With r2SCAN+rVV10, we obtain for ClIPd (Pc) a mass per unit volume of 5.54 g/cc and an E_coh per atom of 2.87 eV atom⁻¹.
With vdW-DF3-opt2, we obtain for AgAuHg2O4 (P-1) an average volume per atom of 15 Å³ per atom.
Calculations on AlH4Na (C2) with DFT (PBE) yield a shear elastic modulus of 6 GPa and a modulus of elasticity in tension of 16 GPa.
Calculations on Gd(NH2)3 (R-3c) with r2SCAN+rVV10 yield a mass per unit volume of 3.74 g/cc, a signed distance to the hull of all other phases (positive above) of 4 meV/atom and an E_coh per atom of 3.93 eV atom⁻¹.
Calculations on O4SiV2 (Fd-3m) with PBE+U yield a mass per unit volume of 4.46 g/cc.
Calculations on InLaPt2Y (P4_2/mnm) with r2SCAN meta-GGA yield a magnetic moment per atom of 0.0 μB/atom.
Calculations on B19′ CuZr with r2SCAN meta-GGA yield a mass per unit volume of 7.37 g/cc, a signed distance to the hull of all other phases (positive above) of 30 meV/atom, an E_coh per atom of 4.93 eV atom⁻¹ and a total DOS at the Fermi energy of 0.84 per eV per atom. In experiments on CuZr (amorphous), the density is 7.404 g/cm³.
Calculations on NaTlHfF6 (P4/nmm) with r2SCAN meta-GGA yield a magnetic moment per atom of 0.0 μB/atom.
With r2SCAN+U, we obtain for CoMgO2 (I-42d) a calculated VBM–CBM gap of 2.0 eV.
With DFT (PBE), we obtain for SiSrZn (P6_3/mmc) a formation energy of -0.4 eV atom⁻¹.
With r2SCAN meta-GGA, we obtain for CrIr2Re2 (P6_3/mmc) a largest local moment of 2.64 μ_B, a net magnetization of 0.00 T, a magnitude of the spin polarisation P at the Fermi energy of 0.0 % and an energy advantage of parallel spin alignment over the best alternative arrangement of -262 meV per magnetic atom.
Calculations on NaCuTe (P63/mmc) with r2SCAN+rVV10 yield a shear elastic modulus of 21.9 GPa and a modulus of elasticity in tension of 55.3 GPa.
Calculations on Cs2NiSb2 (Pnma) with HSE06 hybrid DFT yield a calculated minimum direct band gap of 1.71 eV.
Calculations on Ba5Sr (P6_3/mmc) with r2SCAN meta-GGA yield an average volume per atom of 65 Å³ per atom.
Calculations on B6Re2Ta (Cmcm) with r2SCAN meta-GGA yield an average volume per atom of 9 Å³ per atom.
Calculations on Ca2Pb (Pnma) with HSE06 hybrid DFT yield a calculated minimum direct band gap of 0.28 eV. Measurements on it find a band gap of 0.46 eV (temperature dependence of resistivity).